According to EAM (force field), Fe12Pt3Pd [No. 139] (uniaxial strain ε = +2% along [001]) has a total energy per atom referenced to zero strain of 0.652 meV atom⁻¹ and a uniaxial stress (tension positive) of 0.982 GPa.
According to SevenNet-0 (machine-learned potential), Hg3S2Te [No. 156] has a B0 of 40 GPa.
According to vdW-DF-C09, CuCoOSe [No. 160] has a volume of 13.9 Å³ per atom.
According to DFT (PBE), hexagonal-diamond Ge (sheared by +4.5% between the [1-100] and [0001] axes) has an average nearest-neighbor distance of 2.482 Å, a minimum first-shell coordination distance d_min of Ge of 2.479 Å and a largest Ge–ligand distance in the first coordination shell of 2.509 Å.
According to optB88-vdW, WSSe [No. 164] ((0001) biaxial strain, ε = +2%) has a calculated minimum direct energy gap of 0.943 eV. In the lab, WSSe (alloy, P63/mmc) shows an optical gap of 1.77 eV (1 layer, micro-photoluminescence peak).
At the DFT (PBE) level, FeNbO4 [No. 65] (remark: not the ground state; doubtful) shows an average DOS within approximately ±0.2 eV of the Fermi level of 0.238 states/eV per atom and a spin polarization around the Fermi energy of -27.93 %.
According to DFT (PBE), Cd6S5Se [No. 156] has a harmonic average of the effective mass of holes over crystal directions of 0.376 mₑ.
At the MS2 level, AlB2N3 [Cm] (+2.4% biaxial strain in the (001) plane) shows an electron effective mass of 2.10 mₑ.